Simulation summary

At the a test of r2SCAN's magnetic order (no splitting calculated) level, pyrochlore Tc2Sm2O7 shows a HSE06-calculated average altermagnetic (AM) splitting of opposite-spin bands of 0.000 eV. According to r2SCAN+rVV10, RaThBr6 in P-31c has an E_form of -2.09 eV atom⁻¹. According to r2SCAN+U, Mn2SiO4 (manganese orthosilicate) in Imma has a V/N of 10.8 Å³ per atom. Experiment gives Mn2SiO4 (Pnma) a volume of 11.61 Å³/atom (diffraction). At the DFT-r2SCAN level, MnLaPO in P4/nmm shows a volumetric mass density of 5.49 g cm⁻³, a ΔE vs. competing phases of -162 meV atom⁻¹ and a crystal binding energy relative to isolated atoms of 5.58 eV atom⁻¹. At the r2SCANh level, ZnNaAs in P4/nmm shows a total magnetic moment per atom of 0.00 μ_B/atom. At the DFT-PBE level, CaMg2 in P63/mmc shows a modulus of rigidity of 20 GPa and a Young's modulus E of 50 GPa. As measured, it has a shear modulus of 21.3 GPa (single crystal, Hill average of measured single-crystal elastic constants). At the DFT-r2SCAN level, Mg3ErLiO5 in Imm2 (remark: 4f moments left out) shows a total magnetic moment per atom of 0.00 μ_B/atom. At the HSEsol level, ordered SrSe0.5S0.5 in R-3m shows an E_form of -2.33 eV atom⁻¹. According to r2SCAN+rVV10, under hydrostatic pressure, ZnYAsTe in P3m1 has a bulk modulus B under hydrostatic conditions of 63 GPa. According to DFT-r2SCAN, CoScSi in P4/nmm has a computed band gap of 0.00 eV. At the DFT-r2SCAN level, SnPbCs in C2 shows a total magnetic moment per atom of 0.00 μ_B/atom. According to DFT-r2SCAN, CoLa8O in P-3m1 has a V/N of 32.4 Å³ per atom. According to DFT-HSE06, SiAs in P-3m1 has a computed smallest direct band-gap energy E_g,dir of 2.10 eV. Measurements on SiAs (C2/m) find a band gap of 1.45 eV (powder, diffuse reflectance). According to r2SCAN+rVV10, Cu4NaSe4 in P4/mmm has an E_form of -0.33 eV atom⁻¹. According to DFT-r2SCAN, CdMgYLu in F-43m has a K_0 of 55 GPa. According to DFT-r2SCAN, ZnEu in Pm-3m has a K_0 of 37 GPa. At the DFT-PBE level, Ga2NiTb in Cmmm shows a modulus of rigidity of 51.1 GPa and a Young's modulus E of 130 GPa. At the r2SCAN, quasi-harmonic to first order level, KC4N3 (potassium tricyanomethanide) in R-3c shows a mean linear thermal expansion coefficient at room temperature from r2SCAN of 62.4 ppm/°C and a Grüneisen γ (300 K, r²SCAN) of 0.94. At the DFT-r2SCAN level, W2CoNiSi2 in P21/m shows a K_0 of 297 GPa. According to DFT-r2SCAN, BiPd in P213 has a total magnetic moment per atom of 0.00 μ_B/atom. According to TASK, Li2BaGeS4 in I-42m has a computed E_g,dir^TASK − E_g,fund^TASK of 0.00 eV. According to DFT-r2SCAN, Sn2Nb in P6222 has a total magnetic moment per atom of 0.00 μ_B/atom. At the r2SCAN+rVV10 level, Bi2Ba2O2Se3 in C2/m shows a total magnetic moment per atom of 0.00 μ_B/atom. At the r2SCAN+rVV10 level, Cs2PbSn in Cc shows a V/N of 47.8 Å³ per atom.